Simulation summary

At the PET-OMat-S (machine-learned potential) level, Al4NiPt2Ru (Cmmm, no. 65) (remark: without LO-TO splitting) shows a highest Γ-point phonon frequency of 390 cm-1.

At the GGA-PBEsol level, HgCdSe2 (P3m1, no. 156) shows a calculated electronic band gap of 0.0 eV.

At the PET-OMat-S (machine-learned potential) level, Rh2MnY (Pmmm, no. 47) shows a shear modulus (VRH average) of 53.37 GPa, an E_VRH of 139.4 GPa, a maximum phonon frequency at Γ (simulation cell) of 212.4 cm-1, a Poisson's ratio (Voigt–Reuss–Hill average) of 0.306, a polycrystalline longitudinal sound velocity of 4.736 km s⁻¹ and a transverse acoustic velocity vT in polycrystalline form of 2.503 km s⁻¹.

At the rVV10 level, PdNiPt2Te8 (P-1, no. 2) shows a volume per atom of 26 Å^3/atom.

According to r²SCAN, PdAg2O2 (Immm, no. 71) has a volume per atom of 14 Å^3/atom. When PdAg2O2 (Immm) is measured, the volume is 13.56 Å³/atom (diffraction).

At the HSE06+D3 level, C6H4ClNO2 (P-1, no. 2) (external pressure of 4.5 GPa) shows a volume per atom of 9 Å^3/atom. Measurements on C6H4ClNO2 (P-1) at ambient pressure find a volume of 11.01 Å³/atom (90 K, diffraction).

According to PET-OMAD-S+D3(BJ) (machine-learned potential), C6H16B2Cl4N2 (P-1) has a volume per atom of 9 Å^3/atom.

According to optB88-vdW, Bi2CaLi2Na2 (R-3m, no. 166) has a volume per atom of 26 Å^3/atom.

At the TASK level, Ti2VSi3C6 (P3m1, no. 156) (external pressure of 8 GPa) shows a D(E) averaged from about 0.4 eV below to about 0.4 eV above EF of 0.257 states/eV per atom.

According to PBEsol0, LaRbO2 (R-3m, no. 166) has a calculated electronic band gap of 5.5 eV.

According to SevenNet-0 (machine-learned potential), Al2Hg2MgCa (P-3m1, no. 164) has a bulk elastic modulus of 47 GPa.

According to r2SCAN+rVV10, VTe2 (P-6m2, no. 187) (spin-polarized, FM) has an E_form of -0.4 eV atom⁻¹.

At the r²SCAN level, Sn3Si2 (Imma, no. 74) shows a ρ_calc of 4.792 g/cm^3, an average nearest-neighbor distance ⟨dNN⟩ of 2.586 angstrom, a unit cell dimension a of 4.293 angstrom, a unit-cell edge length b of 4.322 angstrom, a length of lattice vector c of 30.80 angstrom and a mean Sn-site bond distance (CN = 4) of 2.699 angstrom.

According to HSE, Pb3MgSe4 (R-3m) (-0.75% uniaxial strain along [1-100]) has a calculated electronic band gap of 0.7 eV.

According to GGA-PBEsol, Ba3As2S8 (P-3m1, no. 164) (biaxially strained by +0.75% in the (0001) plane) (remark: doubtful) has a hole effective mass mh* harmonically averaged over directions of 0.680 m_0.

At the DFT-LDA level, Cu3AsS4 (Fmm2) shows a calculated electronic band gap of 0.0 eV. Experimentally, Cu3AsS4 (Pmn21) has a band gap of 1.28 eV (powder, diffuse reflectance absorption edge).

According to GGA-PBEsol, LaCsS2 (R-3m, no. 166) (biaxially strained by -0.8% in the (11-20) plane) (remark: doubtful) has an effective mass of electrons of 0.55 m_0.

According to PET-OMat-S (machine-learned potential), HfMo4N4 (I4/m) (remark: without LO-TO splitting) has a highest Γ-point phonon frequency of 586 cm-1.

According to r²SCAN, a 2D slab of MoSnS4 (in-plane εxx = εyy = +3.2%) has a strain energy per atom of 16.69 meV per atom and a mean normal membrane stress (tension positive) of 2.248 N/m.

According to r²SCAN, C3H6MoN2O6 (P21/m, no. 11) (external pressure of 1.5 GPa) has a calculated electronic band gap of 3.0 eV.

According to GGA-PBEsol, MnGe4S5 (I4, no. 79) (at the lattice parameters of MnGe4Se5) has an average nearest-neighbor distance ⟨dNN⟩ of 2.465 angstrom and a mean S-site bond distance (CN = 6) of 2.776 angstrom.

At the optPBE-vdW level, Ag5PdAl (P1) (at 16 GPa) shows a D(E) averaged from about 0.2 eV below to about 0.2 eV above EF of 0.287 states/eV per atom.

According to GGA-PBEsol, V2InN (P63/mmc) has a D(E) averaged from about 0.2 eV below to about 0.2 eV above EF of 0.767 states/eV per atom, a shear modulus (VRH average) of 91.46 GPa, an E_VRH of 233.2 GPa, an elastic tensor component C11 of 281.6 GPa, an elastic tensor component C12 of 104.6 GPa and an elastic tensor component C13 of 124.2 GPa.

At the rVV10 level, C10H10Cl2HgN6O2 (P-1, no. 2) shows a volume per atom of 11 Å^3/atom. In the lab, it shows a volume of 11.54 Å³/atom (298 K, diffraction).